Computed values

compound & space group & case & measured & theory & result \\
\hline
tantalum niobium carbide Ta$_2$NbC$_3$ & Immm & +3.6% shear deformation between [100] and [010] & - & DFT-LDA & calculated band gap 0.00 eV \\
trigonal selenium & P3$_2$21 & - & volume 27.10 Å³/atom (diffraction) & r²SCAN+rVV10 & volume 26.8 Å³ per atom \\
sodium chromium oxide NaCr$_8$O$_{13}$ & R-3 & - & - & r2SCAN meta-GGA & largest spin moment on one atom 2.820 μB \\
calcium lead titanium oxide CaPbTi$_2$O$_6$ & P4/mmm & - & - & DFT (PBEsol) & energy of formation -2.81 eV per atom \\
In3Te4 & R-3m & +0.8% biaxial strain in the (0001) plane & - & r²SCAN+rVV10 & density of states within about 0.2 eV of the Fermi level 0.209 states/eV per atom \\
TiNb$_4$C$_2$N$_3$ & R-3m & pressure: 5 GPa & - & DFT (PBE) & change in volume -1.644 % \\
titanium vanadium carbide TiVC$_2$ & Imma & - & - & SevenNet-l3i5 (machine-learned potential) & bulk modulus 253 GPa \\
magnesium mercury zinc telluride MgHgZnTe$_3$ & P3m1 & - & - & PBE+D3 & volume 32.8 Å³ per atom \\
LiAlH4 & I41/a & +2% uniaxial strain along [001] & - & PBE+D3(BJ) & hole mass (harmonic mean over directions) 4.394 m_e \\
LaNiGa$_2$ intermetallic & Cmmm & pressure: 12 GPa & - & LAK & density of states within about 0.2 eV of the Fermi level 0.602 states/eV per atom \\
Cu$_3$Ag$_3$Sn$_2$ intermetallic & Pmm2 & +2% biaxial strain in (001), no Poisson relaxation & - & DFT-LDA & calculated band gap 0.00 eV \\
niobium vanadium oxide NbV$_3$O$_8$ & Pmmm & - & - & DFT (PBEsol) & volume 10.2 Å³ per atom \\
wurtzite SiGe & P63mc & +2.4% biaxial strain in the (0001) plane & - & vdW-DF-cx & volume 22.6 Å³ per atom \\
NiPtAu$_2$ intermetallic & P-6m2 & - & - & MACE-MPA-0 (machine-learned potential) & volume 15.8 Å³ per atom \\
Rb2AuInI6 & P4/mmm & - & - & DFT (PBE) & calculated band gap 0.00 eV \\
Mg$_2$GeSiO$_6$ & R3 & -2.4% (0001) biaxial strain & - & MACE-MPA-0+D3(BJ) (machine-learned potential) & energy relative to the unstrained cell 16.82 meV/atom; mean in-plane stress, positive in tension -12.39 GPa \\